Simulation summary

ordered PbZr$_{0.8}$Ti$_{0.2}$O$_{3}$ [Cm, #8] / r2SCAN+rVV10 / bulk modulus 132 GPa
BaPd$_{2}$Zn$_{3}$ [Cmcm, #63] / r2SCAN+rVV10 / bulk modulus 80 GPa
Rb3TaO4 [Pnma] / r2SCAN meta-GGA / bulk modulus 28 GPa
ordered Mg$_{0.25}$Cd$_{0.25}$Zn$_{0.5}$S [I$\bar{4}$2m, #121] / r2SCAN meta-GGA / bulk modulus 68 GPa
ordered Hf$_{0.2}$Ti$_{0.8}$Te$_{2}$ [P$\bar{3}$m1, #164] / r2SCAN+rVV10 / bulk modulus 30 GPa
Mn$_{24}$ZrSi$_{7}$O$_{32}$F$_{16}$ [Cm, #8] / r2SCAN+U / bulk modulus 113 GPa
BaGaAlS$_{4}$ [P4/nbm, #125] / r2SCAN meta-GGA / bulk modulus 35 GPa
CaPd$_{3}$As$_{2}$ [C2/m, #12] / r2SCAN meta-GGA / bulk modulus 109 GPa
Ca$_{3}$ScCrO$_{6}$ [R$\bar{3}$c, #167] / r2SCAN meta-GGA / bulk modulus 132 GPa
YRu$_{2}$ [P6$_{3}$/mmc, #194] / r2SCAN+rVV10 / bulk modulus 183 GPa
Sr4Ag3Cd [Pmm2] / r2SCAN meta-GGA / bulk modulus 29 GPa
Ca$_{2}$ZnN$_{2}$ [I4/mmm, #139] / r2SCAN meta-GGA / bulk modulus 89 GPa
ScB$_{4}$ [P4/mbm, #127] / r2SCAN meta-GGA / bulk modulus 183 GPa
Cu$_{2}$MgSiSeS$_{3}$ [Cm, #8] / r2SCAN meta-GGA / bulk modulus 77 GPa
Ce$_{4}$Ni$_{3}$Ga [Pmm2, #25] / r2SCAN meta-GGA / bulk modulus 45 GPa
Fe$_{5}$Ni$_{7}$ [P4/mmm, #123] / r2SCAN meta-GGA / bulk modulus 201 GPa
Sc$_{8}$ZrN$_{6}$ [R$\bar{3}$, #148] / DFT-LDA / bulk modulus 141 GPa
RuMo$_{2}$Se$_{4}$ [P$\bar{1}$, #2] / r2SCAN+rVV10 / bulk modulus 53 GPa
WSi$_{35}$C$_{36}$ [P3m1, #156] / r2SCAN meta-GGA / bulk modulus 225 GPa
CaAgPb [P$\bar{6}$m2, #187] / r2SCAN meta-GGA / bulk modulus 48 GPa
tetradymite-type Bi$_{2}$Te$_{2}$Se [R$\bar{3}$m, #166] / r2SCAN+rVV10 / bulk modulus 30 GPa [measured: Bi2Te2Se (alloy, R-3m): bulk modulus 38.3 GPa (synchrotron powder diffraction)]
Ca$_{3}$GeN$_{3}$ [R$\bar{3}$, #148] / r2SCAN+rVV10 / bulk modulus 86 GPa
vacancy-ordered double perovskite Cs$_{2}$TiCl$_{6}$ / r2SCAN+rVV10 / bulk modulus 16 GPa
Fe7InN2 [Fm-3m] / r2SCAN meta-GGA / bulk modulus 194 GPa
HoHfGe [P4/nmm, #129] / DFT-LDA / bulk modulus 100 GPa
Tl$_{3}$SbO$_{4}$ [P6$_{3}$, #173] / r2SCAN+rVV10 / bulk modulus 9 GPa
ScZr$_{3}$N [Pmn2$_{1}$, #31] / r2SCAN meta-GGA / bulk modulus 107 GPa
Fe$_{48}$ZnSn$_{15}$ [Fmm2, #42] / r2SCAN meta-GGA / bulk modulus 123 GPa
α-Li$_{3}$BN$_{2}$ / r2SCAN meta-GGA / bulk modulus 75 GPa
Y2CuSi3 [Fmmm] / r2SCAN meta-GGA / bulk modulus 106 GPa
Co$_{7}$NiSi$_{16}$ [Fm$\bar{3}$m, #225] / GGA-PBEsol / bulk modulus 194 GPa
InSn$_{6}$Te$_{8}$ [R$\bar{3}$, #148] / r2SCAN+rVV10 / bulk modulus 25 GPa